First-principles data

1. BaMg2O3 in #71: TM direction-averaged hole mass mh (harmonic mean) 0.910 mₑ
2. FeCo3 in I4/mmm: r²SCAN net magnetic moment μ 2.03 μB per atom
3. ordered Mg0.8Hg0.2Se in #166: vdW-DF3-opt1 (remark: doubtful: the gap is so narrow that the bands may be inverted) direction-averaged hole mass mh (harmonic mean) 0.495 mₑ
4. FrKGaAgCl6 in #216: GGA-PBEsol strong-absorption onset (α = 10 μm⁻¹) 2.926 eV, reflectance R at λ = 589 nm 14.74 %, refractive index at 589 nm 2.230, extinction coefficient k at 589 nm 0.169, refractive index at 193 nm 2.104, extinction coefficient k at 193 nm 0.619
5. CdSiN2 in #122: r²SCAN atomic volume 11.8 A^3/atom
6. L12 niobium trialuminide: DFT-LDA reflectance R at λ = 589 nm 52.87 %, refractive index at 589 nm 2.063, extinction coefficient k at 589 nm 2.851, refractive index at 193 nm 1.571, extinction coefficient k at 193 nm 3.192
7. Na3CrH6 in #12, ε_biax = -1.5% in the (001) plane: B3LYP net magnetic moment μ 0.30 μB per atom
8. Mo2Co3Si4 in #44, ε_biax = +1.2% in the (001) plane: MACE-MPA-0 (machine-learned potential) E_strained − E_unstrained 3.312 meV per atom, mean in-plane stress σ∥ (positive = tensile) 3.149 GPa
9. Cu8Ge in #139: PET-OMat-S (machine-learned potential) atomic volume 12.2 A^3/atom
10. ZnIn4P4S in #160: r²SCAN cell parameter a 4.127 angstrom, lattice constant c 50.18 angstrom, crystal density 4.581 g cm⁻³, nearest-neighbor distance averaged over all atoms 2.483 angstrom
11. TaSiC2 in P-4m2, on the lattice of TiSiC2: GGA-PBEsol (remark: without LO-TO splitting) highest-frequency Γ mode without LO–TO splitting 761 1/cm
12. KB3S5 in #1: HSE computed energy gap 3.63 eV
13. ordered SnS0.75Se0.25 in #38, at 3 GPa: rev-vdW-DF2 atomic volume 23.2 A^3/atom
14. ordered Sn0.5Ge0.5AlP2 in #38, 100% unlike-species pairs, Amm2 ordering: r²SCAN density of states within about 0.4 eV of the Fermi energy 0.219 states/eV per atom, energy per atom referenced to the Fmm2 atomic arrangement 8.791 meV per atom
15. AlBNP in #12: r²SCAN+rVV10 direction-averaged hole mass mh (harmonic mean) 0.709 mₑ, VRH shear modulus G 61.05 GPa, modulus of elasticity (Hill average) 156.9 GPa, Hill-averaged Poisson ratio 0.285
16. antiperovskite Ca3SnO: r²SCAN atomic volume 22.5 A^3/atom; vs experiment: volume 22.59 Å³/atom (diffraction)